At the DFT (LDA) level, Cr2MoVN4 (space group P3m1) ((0001) in-plane biaxial strain of +2.4%, no out-of-plane cell relaxation) shows an electronic DOS in a window of about ±0.2 eV centered on the Fermi energy of 0.601 states/eV per atom. According to DFT-HSE06, K2LaYTe4 (space group P2/m) has a calculated band gap of 2.10 eV. At the HSE06+D3(BJ) level, β-SeO2 (space group Pmc21) (+1.6% biaxial strain in the (001) plane, other dimensions held) shows a calculated minimum direct band gap of 5.425 eV, an E_strain of 2.314 meV per atom and a mean biaxial stress (tension positive) of 1.582 GPa. At the WC level, Ta3W2Mo (space group P4/mmm) shows an electronic DOS in a window of about ±0.2 eV centered on the Fermi energy of 0.720 states/eV per atom. At the DFT-PBEsol level, CsScSSe (space group R3m) shows an elastic stiffness constant C33 of 103.6 GPa, an elastic stiffness constant C44 of 25.04 GPa, a νH of 0.258, a longitudinal acoustic velocity (polycrystalline average) of 4.261 km s⁻¹, a polycrystalline shear wave velocity of 2.434 km s⁻¹ and a Debye temperature from elastic constants of 269.9 K. At the DFT-PBEsol level, SrGaInS4 (space group P4/nbm) shows a volume per atom of 23.8 Å³ per atom. According to DFT-r2SCAN, Ti3C2Al MAX phase has a volume per atom of 12.7 Å³ per atom. According to r²SCAN+D3(BJ), GaAl3N4 (space group R3m) (at the lattice parameters of InAl3N4) has a total (electronic + ionic) dielectric constant of 9.3. At the rVV10 level, ZrRuCl6 (space group P31m) shows a calculated band gap of 1.40 eV. At the PET-MAD-S 1.6 (machine-learned potential) level, Rb2ZnGeSe4 (space group I-42m) (-2% biaxial strain in the (100) plane) shows a volume per atom of 27.6 Å³ per atom. At the vdW-DF-cx+SOC level, Mn2GaB6 (space group R-3m) shows an electronic DOS in a window of about ±0.2 eV centered on the Fermi energy of 0.421 states/eV per atom, a maximum local spin moment of 2.663 μ_B and a largest single-atom μ_orb (magnitude) of 0.012 μ_B. At the DFT-r2SCAN level, MgS (space group P42/mnm) (at 2 GPa) shows a volume per atom of 22.7 Å³ per atom. Experimentally, MgS (Fm-3m) at ambient pressure has a volume of 17.61 Å³/atom (diffraction).